{"compound": "CsRbK2Ca4As4", "space_group": "I4mm", "method": "TASK", "calculated smallest direct gap [eV]": 3.221}
{"compound": "SnAl₂MgO₆", "space_group": "P-3m1", "method": "B3PW91", "calculated smallest direct gap [eV]": 1.795, "median energy of the optical transitions [eV]": 12.45}
{"compound": "Co₈P₈Te₅Se₃", "space_group": "P1", "system": "-2% biaxial strain in the (001) plane", "method": "TPSSh", "calculated smallest direct gap [eV]": 1.203}
{"compound": "C₅H₇N₃O₃", "space_group": "P2₁/c", "method": "r2SCAN+D3(BJ)", "calculated smallest direct gap [eV]": 2.400}
{"compound": "Ti₃HfO₈", "space_group": "Immm", "system": "-0.8% uniaxial strain along [100]", "method": "r2SCAN meta-GGA", "calculated smallest direct gap [eV]": 2.552}
{"compound": "Ga₂BN₃", "space_group": "Imm2", "system": "at 2.5 GPa", "method": "HSE06 hybrid DFT", "calculated smallest direct gap [eV]": 4.177, "hole mass (harmonic mean over directions) [m_e]": 0.494}
{"compound": "La₄H₁₁F", "space_group": "Cm", "method": "r2SCAN+D3(BJ)", "calculated smallest direct gap [eV]": 2.617}
{"compound": "SnCdSi₂O₇", "space_group": "C2", "method": "HSE06 hybrid DFT", "calculated smallest direct gap [eV]": 4.955, "hole mass (harmonic mean over directions) [m_e]": 1.610, "median energy of the optical transitions [eV]": 13.03}
{"compound": "hafnium dioxide (HfO₂)", "space_group": "P4₂/nmc", "system": "+4.5% shear strain between [001] and [110]", "method": "r2SCAN meta-GGA", "calculated smallest direct gap [eV]": 5.402, "measured": "unstrained HfO2 (monoclinic, P21/c): smallest direct gap 5.61 eV (powder, 300 K, diffuse reflectance)"}
{"compound": "Sc2Y2GaN5", "space_group": "R-3m", "system": "on the lattice of Sc2In2GaN5", "method": "HSE06 hybrid DFT", "calculated smallest direct gap [eV]": 1.988, "shear modulus (Hill average) [GPa]": 141.7, "Young's modulus (Hill average) [GPa]": 359.2, "elastic constant C11 [GPa]": 442.5, "elastic constant C12 [GPa]": 176.2, "elastic constant C13 [GPa]": 152.1}
{"compound": "Cd6S5Te", "space_group": "R3", "system": "+1% uniaxial strain along [1-100], other dimensions held", "method": "HSE06 hybrid DFT", "calculated smallest direct gap [eV]": 1.861, "hole mass (harmonic mean over directions) [m_e]": 0.406, "energy relative to the unstrained cell [meV/atom]": 0.402, "uniaxial stress, positive in tension [GPa]": 0.786}
{"compound": "C₁₆H₂₂O₈", "space_group": "P-1", "system": "at 2 GPa", "method": "GW (G₀W₀@r2SCAN)", "calculated smallest direct gap [eV]": 5.228}
{"compound": "Sc₂SeTe₂", "space_group": "R3m", "system": "+2.4% biaxial strain in the (0001) plane", "method": "HSE06 hybrid DFT", "calculated smallest direct gap [eV]": 1.829}
{"compound": "C13H6Cl2N3O2", "space_group": "P21/c", "system": "-4.5% biaxial strain in the (001) plane, other dimensions held", "method": "r2SCAN+rVV10", "calculated smallest direct gap [eV]": 0.840}
{"compound": "GaFeLa₃S₇", "space_group": "P6₃", "system": "spins ferromagnetic", "method": "HSE12s", "calculated smallest direct gap [eV]": 3.654, "largest spin moment on one atom [μB]": 0.000}
{"compound": "Al₂ScLaO₆", "space_group": "P4/mmm", "system": "+0.75% shear strain between [100] and [001]", "method": "DFT-LDA", "calculated smallest direct gap [eV]": 2.128}
{"compound": "TiBi₂CaO₆", "space_group": "P-6m2", "system": "on the lattice of CaBi2HfO6", "method": "HSE06 hybrid DFT", "calculated smallest direct gap [eV]": 1.589}
{"compound": "Sn₄CdSe₅", "space_group": "I4/m", "system": "+1.5% biaxial strain in the (001) plane, other dimensions held", "method": "r2SCAN meta-GGA", "remark": "doubtful: the cells may differ in a second way, such as a distortion that only some of them made, so their differences needn't come from the stated change", "calculated smallest direct gap [eV]": 0.537}
{"compound": "gallium(III) chloride (GaCl₃)", "space_group": "P-1", "system": "at 2 GPa", "method": "r2SCAN+D3(BJ)", "calculated smallest direct gap [eV]": 4.320}
{"compound": "C₂₆H₁₆Se₂", "space_group": "P2₁/c", "method": "rVV10", "calculated smallest direct gap [eV]": 2.046}
{"compound": "calcium silicofluoride (CaSiF₆)", "space_group": "R-3", "system": "-2% uniaxial strain along [0001]", "method": "DFT (PBEsol)", "calculated smallest direct gap [eV]": 7.685}
{"compound": "Ta₂HgO₆", "space_group": "P4₂/mnm", "method": "HSE06 hybrid DFT", "calculated smallest direct gap [eV]": 3.961}
{"compound": "COSe", "space_group": "R3m", "system": "on the lattice of COS", "method": "DD-PBE0", "calculated smallest direct gap [eV]": 6.953}
{"compound": "1T-hafnium disulphide", "space_group": "P-3m1", "system": "+1% uniaxial strain along [0001]", "method": "HSE12", "calculated smallest direct gap [eV]": 3.173, "hole mass (harmonic mean over directions) [m_e]": 0.364}
{"compound": "IAtCl₂", "space_group": "P-1", "method": "optB88-vdW", "calculated smallest direct gap [eV]": 0.865}
{"compound": "Cu2GeSSe2", "space_group": "Cmc21", "system": "+1.12% shear strain between [100] and [010]", "method": "r2SCAN0", "calculated smallest direct gap [eV]": 1.976}
{"compound": "Pt₂ZrS₂Se₄", "space_group": "Cm", "method": "HSE06+D3", "calculated smallest direct gap [eV]": 1.550}
{"compound": "Sb₂Ga₂SSe₅", "space_group": "Cm", "system": "+1.5% uniaxial strain along [001]", "method": "HSE06+D3", "calculated smallest direct gap [eV]": 1.181, "energy relative to the unstrained cell [meV/atom]": 0.896, "uniaxial stress, positive in tension [GPa]": 0.851}
{"compound": "NbTaLa₂O₈", "space_group": "P2", "system": "+1.5% shear strain between [100] and [010]", "method": "AM05", "calculated smallest direct gap [eV]": 3.710}
{"compound": "distrontium stannate (Sr₂SnO₄)", "space_group": "P2₁/c", "system": "-0.8% uniaxial strain along [010]", "method": "HSE06 hybrid DFT", "calculated smallest direct gap [eV]": 4.110, "measured": "unstrained Sr2SnO4 (Cmce): optical gap 4.6 eV (roughly, at an unstated temperature, by optical absorption)"}
{"compound": "SnPb₃TeSSe₂", "space_group": "C2/m", "method": "HSE06 hybrid DFT", "calculated smallest direct gap [eV]": 0.584}
{"compound": "AgLuBaS₃", "space_group": "Cmcm", "system": "+0.5% biaxial strain in the (001) plane", "method": "HSE06 hybrid DFT", "calculated smallest direct gap [eV]": 2.808}